First-principles data

Compound  Symmetry  System  experimental value  Theory  Remark  Result
Cd7STe6  #160  -  -  r²SCAN  -  mean electron effective mass 0.11 electron masses
Cu2MgSSe3Si  #1  ordered P1 structure with 50% unlike-atom pairs  -  HSE06  -  volume 21.4 Å³ per atom
BiPb2SbTe5  #1  -  -  PET-MAD-S 1.6 (machine-learned potential)  -  formation energy -0.30 eV per atom
C16Co2F24Se8  #2  lattice parameters set to C16Co2F24S8 values  -  r²SCAN+rVV10  -  largest spin moment on one atom 0.975 μB
4H-SZn  -  (11-20) plane strained biaxially by -0.5%  unstrained SZn (4-layer polytype, P63mc): volume 19.81 Å³/atom (diffraction)  r²SCAN  -  volume 19.4 Å³ per atom
Mg2C  Fm-3m  +2% uniaxial strain along [111]  -  HSE06  -  computed smallest direct gap 2.238 eV; energy relative to the unstrained cell 2.395 meV/atom; uniaxial stress, positive in tension 2.805 GPa
AgCdNaSSe  #156  [1-100] axis strained uniaxially by -1.5%  -  HSE06  -  computed smallest direct gap 0.702 eV
barium tin oxide (BaSnO3)  #148  P = 5 GPa  BaSnO3 (cubic perovskite, Pm-3m) at ambient pressure: smallest direct gap 3.57 eV (single crystal, 300 K, STEM-EELS)  r²SCAN  -  computed smallest direct gap 3.961 eV
ruthenium cobalt nickel silicide (RuCo2NiSi2)  #156  -  -  GAM  -  density of states within about 0.2 eV of the Fermi level 0.809 states/eV per atom; spin polarisation near the Fermi level -36.04 %; largest spin moment on one atom 0.628 μB
intermetallic TiAg6Al  #25  -  -  PBEsol  -  net magnetic moment 0.05 μB per atom
CdGeO6Te  #163  -  -  r²SCAN  -  energy relative to the P312 order -0.269 meV/atom
Ta2Mo9  C2/m  +1.5% shear strain between [001] and [010]  -  PBEsol  -  density of states within about 0.4 eV of the Fermi level 0.525 states/eV per atom; energy relative to the unstrained cell 1.195 meV/atom; shear stress 1.603 GPa
S3Si2  #162  -  -  r²SCAN+rVV10  -  reflectance at 589 nm 26.80 %; refractive index at 589 nm 3.111; extinction coefficient at 589 nm 0.314; refractive index at 193 nm 2.640; extinction coefficient at 193 nm 2.211
PtSSe  P3m1  +3% biaxial strain in the (0001) plane, other dimensions held  -  r²SCAN+rVV10  -  computed smallest direct gap 0.655 eV
intermetallic MgRuIn  #38  (001) plane strained biaxially by -3.6%  -  PBEsol  doubtful: the average over energy may be far from the value at the Fermi level itself, and can even change the other way  density of states within about 0.2 eV of the Fermi level 0.480 states/eV per atom
intermetallic Au6PbBi  #25  -  -  PBEsol  -  elastic Debye temperature 135.2 K
cesium hafnium oxide (Cs2HfO3)  #63  -  -  HSE06  doubtful: it includes the strain energy of another functional's geometry  formation energy -2.58 eV per atom
zirconium boride (Zr3B2)  #127  -  -  HSE06  -  computed band gap 0.00 eV
Al3CuIrNiY3  #189  -  -  SevenNet-0 (machine-learned potential)  -  formation energy -0.68 eV per atom
ordered Sn0.5Ge0.5Se  #123  -  -  PBEsol  -  bulk modulus 60 GPa
GaAl6P4As3  R3m  -  -  PBEsol  -  formation energy -0.48 eV per atom
D022-Mn3Ga  I4/mmm  -  ordered moment 3 μB (powder, for Mn, neutron diffraction)  r²SCAN  not the ground state  density of states within about 0.2 eV of the Fermi level 0.473 states/eV per atom; mean Fermi velocity 2.800 10⁵ m/s; spin polarisation near the Fermi level -39.94 %; shear modulus (Hill average) 70.48 GPa; Young's modulus (Hill average) 173.1 GPa; largest spin moment on one atom 3.228 μB
SSeSnZn  #186  -  -  rev-vdW-DF2  -  formation energy -0.45 eV per atom
CdCu2S3SeSi  #1  -  -  SevenNet-l3i5 (machine-learned potential)  -  lowest optical phonon at the zone centre (negative if imaginary) 53.59 cm⁻¹